Calculated properties

## BaAu2GaGe (space group P4/nmm), (100) surface, 6.9 Å film
DFT-HSE06 results
calculated band-gap energy: 0.0 eV

## UCoP2 (space group P4/nmm)
DFT-HSE06 results
calculated band-gap energy: 0.0 eV

## Zr5In3, (110)-oriented film, about 8 Å thick ({101} on the underlying tetragonal axes)
DFT-HSE06 results
calculated band-gap energy: 0.0 eV

## Hf5AlPb2, (101)-oriented film, about 7 Å thick, with Bi for the outermost Pb
DFT-HSE06 results
calculated band-gap energy: 0.0 eV

## SrPtAuAl5 (space group Imm2), (100) surface, 8.2 Å film
vdW-DF2 results
calculated band-gap energy: 0.0 eV

## Ir2NiCu2Al5 (space group Amm2), (010) surface, 8.3 Å film
DFT-HSE06 results
calculated band-gap energy: 0.0 eV

## Na2PtS2 (space group Immm), (010) surface, 16.5 Å film
mTASK results
calculated band-gap energy: 0.7 eV

## MoRu2 (space group C2/m)
r²SCAN+SOC results
calculated band-gap energy: 0.0 eV

## GaAlNAs (space group Pmn21), (100) surface, 5.2 Å film
DFT-HSE06 results
calculated band-gap energy: 1.6 eV

## BaSnS3 (space group Pnma)
HSEsol results
calculated band-gap energy: 1.7 eV

## TiV2NiSi2 (space group R-3m)
DFT (LDA) results
calculated band-gap energy: 0.0 eV

## Rb2TlTb3S6 (space group C2/m)
DFT-HSE06 results
calculated band-gap energy: 3.1 eV

## TiCo3 (space group I4/mmm), (100) surface, 5.3 Å film
WC results
remark: doubtful
calculated band-gap energy: 0.0 eV

## InTaOBr4 (space group C2), sheet, 1 layer
HSEsol+SOC results
calculated band-gap energy: 1.6 eV

## Pt3Sn (space group P63/mmc), (0001) surface, 4.6 Å film
DFT-HSE06 results
calculated band-gap energy: 0.0 eV

## HfPd3 (space group R-3m), (0001) surface, 11.5 Å film
r²SCAN+D3(BJ) results
calculated band-gap energy: 0.0 eV

## BP (space group P42/mnm)
DFT-PBEsol results
calculated band-gap energy: 0.3 eV
measured: BP (zinc blende, F-43m): band gap 2.0 eV

## Fe4CoAl2 (space group R-3m), (0001) surface, 11.5 Å film
vdW-DF2 results
calculated band-gap energy: 0.0 eV

## CaSiN2 (space group I-42d), (110) surface, 7.4 Å film
HSEsol results
calculated band-gap energy: 3.8 eV
measured: bulk CaSiN2 (Pbca): optical gap 4.5 eV (at an unstated temperature, by diffuse reflectance)

## B19 MoRh (space group Pmma), (100) surface, 8.8 Å film
HSE03 results
calculated band-gap energy: 0.0 eV
measured: bulk MoRh (phase not stated): band gap 0 eV (a metal, no gap)

## NbGeTe4 (space group Cmc21), sheet, 1 layer
r²SCAN+D3(BJ) results
calculated band-gap energy: 0.0 eV

## RhAgTe4 (space group P2/m), (100) surface, 10.2 Å film
DFT-PBEsol results
calculated band-gap energy: 0.0 eV

## Ba4SbTe2Br (space group I4/mmm), (100) surface, 13.8 Å film
DFT-HSE06 results
calculated band-gap energy: 1.3 eV

## CoNi3Cu2 (space group Pmn21)
HSE03 results
calculated band-gap energy: 0.0 eV

## MgBePb2As4 (space group I-4)
DFT-HSE06 results
calculated band-gap energy: 0.4 eV

## SnPtO4 (space group I41md), (110) surface, 6.9 Å film
DFT (LDA) results
remark: doubtful: the gap is so narrow that the bands may be crossed or inverted
calculated band-gap energy: 0.1 eV

## PtTa2Se6 (space group C2/m), sheet, 2 layers
HISS results
calculated band-gap energy: 0.0 eV

## Ba6Mg2In (space group Fmmm), (100) surface, 12.1 Å film
HSEsol results
calculated band-gap energy: 0.0 eV

## RbLi2F3 (space group I4/mmm), (100) surface, 5.8 Å film
DFT-HSE06 results
calculated band-gap energy: 7.3 eV

## MgPt8 (space group I4/mmm), (110) surface, 11.7 Å film
DFT-PBEsol results
calculated band-gap energy: 0.0 eV

## Ta2CrWN2 (space group P4mm)
HISS results
calculated band-gap energy: 0.0 eV

## AuIn8Bi2, (100)-oriented film, about 8 Å thick (on the ordered crystal's own axes)
DFT-HSE06 results
calculated band-gap energy: 0.0 eV